Simulation summary

compound  symmetry  case  method  calculated bandgap [eV]  measured
BO4Sb  P3121, #152  -  HSE06@PBE  4.3  -
CuInPtSn  F-43m, #216  -  PW91  0.0  -
Ge3N8Sn3  R3, #146  -  PBE  0.5  -
AlGa2InO6  R3, #146  +3.38% shear deformation between [0001] and [11-20]  HSE06@PBE  4.3  -
AlAsCuI  -  2D sheet, biaxial in-plane strain ε = +1.2%  PBEsol  0.0  -
CoCl2 (cobalt chloride)  C2/m, #12  -  r2SCAN+rVV10  1.5  CoCl2 (R-3m): optical gap 3.35 eV (single crystal, charge-transfer absorption edge)
Ge2HfO8Zr  C2/m, #12  uniaxial strain ε = +1% along [010]  AM05  1.3  -
Ba2TiSnO6  P4/mmm  +2.4% biaxial strain in the (001) plane  r2SCAN  2.6  -
Ge2TiZr  R-3m, #166  uniaxial strain ε = -1.6% along [0001]  revTPSS  0.0  -
GaSbSe2Te  R3m, #160  -  PBEsol  0.0  -
ZnSiO3  R3c  -  HSE06@PBE  5.7  -
S3Se5W4  P3m1, #156  -1% biaxial strain parallel to (0001)  optB86b-vdW  0.8  -